KTlInBr3 (Imm2); PET-OMat-S (machine-learned potential); volume 38.1 Å³/atom
BiH4MoSr4 (Cmmm); BEEF-vdW; volume 24.2 Å³/atom
CoMo4Nb (Cmm2), (001) biaxial strain, ε = +0.8%; PBEsol; volume 14.9 Å³/atom
silver iodate (R3m); r2SCAN; volume 17.5 Å³/atom; vs expt.: AgIO3 (Pca21): volume = 15.94 Å³/atom (diffraction)
IrNbTaTi (F-43m); PBEsol; volume 15.8 Å³/atom
double perovskite strontium aluminum tantalate, (110) biaxial strain, ε = +3%; PBEsol; volume 12.2 Å³/atom
AuCuGa2Se4 (I-42m); r2SCAN; volume 23.2 Å³/atom
AgC2Na (P-6m2); r2SCAN+D3(BJ)-ATM+SOC; volume 21.3 Å³/atom
BeCl4Cu2 (I-42m); r2SCAN+rVV10; volume 19.5 Å³/atom
ordered Sr2In0.5Ga2.5Si (Imm2); HSE12s; volume 26.1 Å³/atom
AlAuTiZn (F-43m); OFR2; volume 15.5 Å³/atom
BaLu2S4 (Fd-3m); MS0; volume 28.5 Å³/atom; vs expt.: BaLu2S4 (Pnma): volume = 24.44 Å³/atom (293 K, diffraction)
AsBaGaRh2 (I4mm), (100) biaxial strain, ε = +0.5%; HSE06; volume 21.3 Å³/atom
AlMnNiPt (F-43m); MACE-MPA-0 (machine-learned potential); volume 13.6 Å³/atom
HRhSe2 (Pmn21); rVV10; volume 18.9 Å³/atom
nitrogen dioxide (P-1), under 2 GPa pressure; optB86b-vdW; volume 11.5 Å³/atom; vs expt.: NO2 (P21/c) at ambient pressure: volume = 13.54 Å³/atom (228 K, diffraction)